Computed values

compound & symmetry & case & functional & remark & highest-frequency Γ mode without LO–TO splitting [1/cm] & experiment \\
\hline
SrO & No. 194 & starting from the P63/mmc structure & PET-OMAD-S (machine-learned potential) & without LO-TO splitting & 315 & SrO (Fm-3m): highest zone-centre phonon = 224.2 cm⁻¹ (TO mode) \\
Cd₄Hg₂Se₄TeS & No. 8 & - & Stillinger-Weber (force field) & without LO-TO splitting & 342 & - \\